Task: estimate the DFT-HSE06 result for RuAl2 [Fddd].
Answer: calculated max. energy gap near EF 0.591 eV and calculated E_LUMO − E_HOMO 0.591 eV
As measured, it has a band gap of 0.3 eV (polycrystal, 95% dense, Arrhenius fit of resistivity above 500 K).

Task: estimate the DFT-PBEsol result for a neutral Cd-on-Mg antisite defect (site 2 of 2) in Mg2CdZn3S6 [Cm] (24-atom supercell) (remark: doubtful: it relaxed to a cell whose proportions differ from the given one's by over 8%).
Answer: calculated max. energy gap near EF 1.974 eV and calculated E_LUMO − E_HOMO 1.974 eV

Q: What does DFT-HSE06 give for a Te-on-Nb substitution in ilmenite-type LiNbO3 (1 out of 8)?
A: The calculated max. energy gap near EF is 3.205 eV, the calculated E_LUMO − E_HOMO is 0.953 eV, the net spin magnetization integrated over the cell is 1 μB and the maximum local spin moment is 0.152 μB.
Experiment gives undoped LiNbO3 (R3c) a band gap of 4.0 eV (approximate).

Q: What does DFT-r2SCAN give for a Ge-on-In substitution in BaCu3InS4 [Ama2] (1 out of 4)?
A: The calculated max. energy gap near EF is 0.828 eV and the calculated E_LUMO − E_HOMO is 0.000 eV.
Experiment gives undoped BaCu3InS4 (Ama2) a band gap of 2.02 eV (UV-vis diffuse reflectance).

Q: What does DFT-HSE06 give for a neutral Nb-on-La antisite defect (site 2 of 2) in NaLa2NbO6 [R3] (30-atom supercell)?
A: The calculated max. energy gap near EF is 2.562 eV and the calculated E_LUMO − E_HOMO is 1.839 eV.

Task: estimate the r2SCAN+rVV10 result for a neutral C-on-N antisite defect in CsNiC2N2Br [I4/mmm] (28-atom supercell).
Answer: calculated max. energy gap near EF 0.352 eV and calculated E_LUMO − E_HOMO 0.000 eV

Q: What does HISS give for wurtzite-derived BeSiN2?
A: The calculated max. energy gap near EF is 7.299 eV and the calculated E_LUMO − E_HOMO is 7.299 eV.

Task: estimate the DFT-HSE06 result for Ta2Co2AlSb [I-42d].
Answer: calculated max. energy gap near EF 1.378 eV and calculated E_LUMO − E_HOMO 1.378 eV

Task: estimate the r2SCANh result for Ca2ScSbO6 [P21/c].
Answer: calculated max. energy gap near EF 5.542 eV and calculated E_LUMO − E_HOMO 5.542 eV

Q: What does DFT-HSE06 give for YAgS2 [P3m1]?
A: The calculated max. energy gap near EF is 3.137 eV and the calculated E_LUMO − E_HOMO is 3.137 eV.

Q: What does DFT-HSE06 give for V substituting for Si in orthorhombic ZnSiN2 [Pna21] (1 in 8)?
A: The calculated max. energy gap near EF is 2.702 eV, the calculated E_LUMO − E_HOMO is 2.702 eV, the net spin magnetization integrated over the cell is 1 μB and the maximum local spin moment is 0.824 μB.

Task: estimate the DFT-HSE06 result for YSc3In2N6 [P-3m1].
Answer: calculated max. energy gap near EF 1.960 eV and calculated E_LUMO − E_HOMO 1.960 eV